With hybrid DFT (HSE06), we obtain for perovskite LaWN3 an average volume per atom of 13 Å3/atom.

With DFT (r2SCAN), we obtain for ZrRe4N8 [P63/mmc, hexagonal] an average volume per atom of 12 Å3/atom.

With r²SCAN+rVV10, we obtain for RbKLi2O2 [C2/m] an average volume per atom of 15 Å3/atom.

Calculations on PrPdTl [P-62m, hexagonal] with DFT (r2SCAN) yield an average volume per atom of 24 Å3/atom. In the lab, it shows a volume of 23.27 Å³/atom (diffraction).